DFT results

## orthorhombic GeMgN<sub>2</sub>, +3% (100) biaxial strain, out-of-plane dimension fixed
HSE06@PBE results
calculated minimum direct band gap: 3.807 eV
experimental value: GeMgN2 (Pna21): band gap = 4.28 eV (film, optical transmittance)

## GeN<sub>8</sub>Si<sub>5</sub> in Cc, #9
HSE06@PBE results
calculated band-gap energy: 5.6 eV

## Co3Ni2Si10 in C2/m, -2% uniaxial strain along [001]
GFN1-xTB (tight binding) results
E(ε) − E(0): 2.603 meV atom⁻¹
uniaxial stress (tension positive): -2.939 GPa

## MoSSe, atomically thin sheet
HSE03 results
calculated minimum direct band gap: 1.954 eV

## Ge<sub>2</sub>TaZr in Pmm2, #25, -1.6% uniaxial deformation along [010]
DFT-r2SCAN results
N(E) within ~0.2 eV of E<sub>F</sub>: 0.438 states/eV per atom

## HfTe<sub>2</sub> in Pa-3, #205
DFT (LDA) results
energy difference ΔE with respect to the octahedral 1T phase: 297.3 meV atom⁻¹

## Bi<sub>2</sub>STe<sub>2</sub>, atomically thin sheet, uniaxial ε = +3.6% along the shortest lattice translation
DFT-PBE results
calculated minimum direct band gap: 0.965 eV

## Hg3PO4Cl in P213
SevenNet-0+D3(BJ) (machine-learned potential) results
formation energy per atom: -1.2 eV atom⁻¹